Calculated properties

crystal, symmetry, functional, remark, bulk over shear modulus, longitudinal sound speed [km/s], transverse sound speed [km/s], mean sound speed [km/s], Debye temperature [K], minimum lattice thermal conductivity [W/(m K)], measured
V6AuSn, Amm2, r²SCAN, "metallic, and in good metals electrons carry most of the heat", 2.35, 5.04, 2.63, 2.94, 353, 0.93, -
Ba₄SnTe₅, I4, r2SCAN+rVV10, -, 1.84, 3.23, 1.81, 2.02, 174, 0.32, -
RhPt₂Cu, Cmmm, r²SCAN, "metallic, and in good metals electrons carry most of the heat", 2.35, 4.87, 2.54, 2.84, 350, 0.95, -
C24H26Co, P-1, r2SCAN+rVV10, -, 2.00, 3.48, 1.91, 2.13, 305, 0.94, -
BaGe₃, P6₃/mmc, r²SCAN, "metallic, and in good metals electrons carry most of the heat", 1.92, 3.30, 1.83, 2.04, 205, 0.44, "Debye temperature 205 K (polycrystal, calorimetric, normal-state low-temperature heat capacity)"
LaPd₂Al₁₀, Fmmm, r²SCAN, "metallic, and in good metals electrons carry most of the heat", 2.03, 5.97, 3.25, 3.63, 419, 1.0, -
YNbSn, P4/nmm, r²SCAN, "metallic, and in good metals electrons carry most of the heat", 3.17, 4.42, 2.09, 2.35, 242, 0.57, -
Au₈Sb, I4/mmm, r²SCAN, "metallic, and in good metals electrons carry most of the heat", 13.3, 2.95, 0.77, 0.88, 99, 0.36, -
K2NaBP2, C2/m, r2SCAN+rVV10, -, 2.32, 4.48, 2.34, 2.62, 262, 0.57, -
Nb2WSe4S2, R3m, r2SCAN+rVV10, "metallic, and in good metals electrons carry most of the heat", 1.72, 3.68, 2.11, 2.34, 253, 0.58, -
SmNiGa4, Cmcm, r²SCAN, "metallic, and in good metals electrons carry most of the heat", 1.79, 4.59, 2.60, 2.89, 333, 0.82, -
C₉H₁₁NO₅, P2₁, r2SCAN+rVV10, -, 2.12, 3.90, 2.10, 2.34, 343, 1.1, -
Ca₃Pt₈Ag, R3m, r²SCAN, "metallic, and in good metals electrons carry most of the heat", 2.28, 4.25, 2.24, 2.50, 283, 0.70, -
SnAs₂O₄, P2₁/c, r²SCAN, -, 1.09, 2.84, 1.82, 2.00, 232, 0.55, -
WMo2NiB3, Cmcm, r²SCAN, "metallic, and in good metals electrons carry most of the heat", 1.60, 7.47, 4.36, 4.84, 663, 1.9, -
Mg₄CuIn₃, P4/mmm, r²SCAN, "metallic, and in good metals electrons carry most of the heat", 3.00, 3.86, 1.85, 2.08, 226, 0.56, -